Compound; Space group; System; measured; Theory; Remark; Result
wurtzite SiGe; P63mc; -; -; PBEsol; -; "transverse speed of sound in a polycrystal 3.805 km/s; elastic Debye temperature 452.7 K"
Cd2STe; R3m; -; -; PBE; doubtful: so small a gap may close between the k-points; calculated band gap 0.04 eV
rock-salt BaTe; Fm-3m; -2% biaxial strain in the (001) plane; -; revPBE; -; hole mass (harmonic mean over directions) 0.278 m_e
rock-salt PbSe; Fm-3m; -; volume = 28.67 Å³/atom (298 K, diffraction); PET-MAD-S 1.6 (machine-learned potential); -; volume 29.6 Å³/atom
AlNbC2; R-3m; -; -; PW91; -; formation energy -0.13 eV/atom
Ti; P6/mmm; -0.5% (0001) biaxial strain; unstrained Ti (P63/mmc): volume = 17.66 Å³/atom (diffraction); PBEsol; -; volume 16.3 Å³/atom
NaLuS2; C2/m; -; NaLuS2 (R-3m): volume = 21.69 Å³/atom (300 K, diffraction); PBEsol; -; volume 21.2 Å³/atom
alpha-cristobalite SiO2; -; pressure: 1.5 GPa; SiO2 (P41212) at ambient pressure: highest zone-centre phonon = 1196 cm⁻¹ (powder, infrared spectroscopy); PBEsol; without LO-TO splitting; highest zone-center phonon 1159 cm-1
ordered Ta0.75Nb0.25; Fm-3m; -; -; PBEsol; -; bulk modulus 204 GPa
bcc V; -; -; volume = 13.82 Å³/atom (diffraction); PBEsol; -; volume 12.9 Å³/atom
bcc Nb; -; -; plasma energy = 7.91 eV (from infrared Drude fit, optical), product of resistivity and mean free path = 3.72 10⁻¹⁶ Ω m² (the material constant of Mayadas et al.); PBEsol; -; "Drude plasma energy (mean over directions) 9.383 eV; resistivity times mean free path, ρλ (mean over directions) 3.853 10⁻¹⁶ Ω m²"
Ga2AlBN4; P-42m; +0.75% (001) biaxial strain; -; PBE; -; calculated smallest direct gap 2.990 eV
TiNb2CN2; P-6m2; -; -; PBEsol; -; formation energy -1.05 eV/atom
ordered In0.5Ga0.5N; R-3m; -2% (0001) biaxial strain; -; PBEsol on HSE06 bands + spin-orbit coupling; doubtful; hole mobility at 300 K (normal to the strained plane) 38.73 cm²/(V s)
rock-salt HfN; Fm-3m; uniaxially strained by +1.6% along [110], zero transverse strain; -; PBEsol; without LO-TO splitting; highest zone-center phonon 502 cm-1
Ti2ZrC3; I4/mmm; -; -; PBE; -; density of states within about 0.2 eV of the Fermi level 0.140 states/eV per atom